RbSbCl6 (P42/mcm); PBE; volume: 36 Å³ per atom
Ta2CCl2 (R-3m); r2SCAN+rVV10; net moment: 0.0 μB per atom
BaSi3 (I4/mmm); r²SCAN; density: 4.12 g/cm³; energy above competing phases: 161 meV/atom; cohesive energy: 4.19 eV/atom; states at Fermi level: 0.32 per eV per atom
Ta3Ru2Ir5Cu10 (P4/mmm); PBE; density: 14.23 g/cm³; energy above competing phases: 33 meV/atom; cohesive energy: 5.73 eV/atom; states at Fermi level: 0.44 per eV per atom
Lu2Hf2O7 (P1), no spin; r²SCAN; energy of formation: -3.8 eV per atom
FeTi2O5 (Cmcm); r²SCAN; volume: 11 Å³ per atom [observed: volume 11.62 Å³/atom (diffraction)]
Cs2YCuSb2 (P-4m2); r²SCAN; volume: 37 Å³ per atom
Zr6FeTe2 (P-62m); r²SCAN; shear modulus: 60 GPa; Young's modulus: 154 GPa
SrCu2O3 (P4/mmm); r²SCAN; density: 5.62 g/cm³; energy above competing phases: 215 meV/atom; cohesive energy: 4.34 eV/atom; states at Fermi level: 0.56 per eV per atom
SbBrF2 (C2); PBE+D3; net moment: 0.0 μB per atom
NaLuF4 (I41/amd); HSE06; calculated least direct gap: 9.06 eV
SnSe (Pm-3m); HSEsol; density: 7.02 g/cm³; energy above competing phases: 297 meV/atom [observed: SnSe (orthorhombic, Pnma): density 6.179 g/cm³ (300 K)]
rutile-type VF2; r2SCAN+U+rVV10; net moment: 0.0 μB per atom
RbRhHg3 (P63/mmc); r2SCAN+rVV10; volume: 26 Å³ per atom
Li2Ni12P7 (P-6); r²SCAN; energy of formation: -0.6 eV per atom
FeRuO4 (I41md); r²SCAN; energy above competing phases: -10 meV/atom
BaSnS3 (Imma); r²SCAN; net moment: 0.0 μB per atom
CsLiMg2Bi2 (P4/nmm); HSEsol; calculated least direct gap: 1.27 eV; density: 5.39 g/cm³; energy above competing phases: 8 meV/atom
HfRu3B (Pm-3m); PBE; net moment: 0.0 μB per atom
ScAg2Al (Fm-3m); r²SCAN; net moment: 0.0 μB per atom
TeSe2 (C2/m); r2SCAN+rVV10; energy of formation: 0.0 eV per atom
NaCo4O8 (I4/m); r²SCAN; volume: 10 Å³ per atom
Sc2V3F15 (Pmm2); r2SCAN+U; energy of formation: -3.6 eV per atom
La4Ag6O4Se5 (I4/mmm); PBE; density: 7.06 g/cm³; energy above competing phases: -2 meV/atom; cohesive energy: 4.72 eV/atom